| compound | space group | case | method | theoretical Eg [eV] | experiment |
|---|---|---|---|---|---|
| Hf2RuSi2 | P4/mbm | (100) surface, 15.6 Å film | TM | 0.00 | - |
| tetragonal Sc₃Ir₂Zn | P4/mmm | - | HSE | 0.00 | - |
| NbPt₆Ni₂ | - | slab cut parallel to the (100) plane, thickness: approx. 11 Å, indexing: ordered cell, substitution: Ir for outermost Pt | HSE | 0.00 | - |
| tetragonal Co₂AgCu | I4/mmm | - | PBEsol+DMFT | 0.00 | - |
| trigonal NiHf | P31m | - | GGA-PBEsol | 0.00 | - |
| orthorhombic Al₂In₂PAsSb₂ | Amm2 | - | r2SCANh | 1.01 | - |
| orthorhombic Ta₆WMo₅ | Immm | - | HSE | 0.00 | - |
| monoclinic BaCaZn (010) surface | C2/m | 8.8 Å thick film | GGA-PBEsol | 0.00 | - |
| monoclinic Sr₂CdTeO₆ | C2/m | - | HSE | 3.53 | Sr2CdTeO6 (P21/c): band gap = 3.8 eV (powder, diffuse reflectance) |
| monoclinic TiMoSe₄ | Cm | two-dimensional structure, 4-layer stack | DFT-LDA | 0.00 | - |
| Co₂NiSi₃ | - | slab cut parallel to the (112̄0) plane, around 8 Å thick, {110} surface in the parent cubic setting, substitutional Mn on the outermost Co sites | HSE | 0.00 | - |
| tetragonal Ta₂RuNiSn₂ | I4̄2d | - | HSE12s | 0.52 | - |
| orthorhombic Ca₂MgWN₄ | Pmn2₁ | - | GGA-PBEsol | 2.60 | - |
| hexagonal KS | P6̄2m | - | TPSS | 1.77 | - |
| V₂Mo | - | slab cut parallel to the (110) plane, approx. thickness 11 Å, Si instead of the outermost V | HSE | 0.00 | - |
| monoclinic CdGePAs | Cc | - | GLLB-SC | 0.69 | - |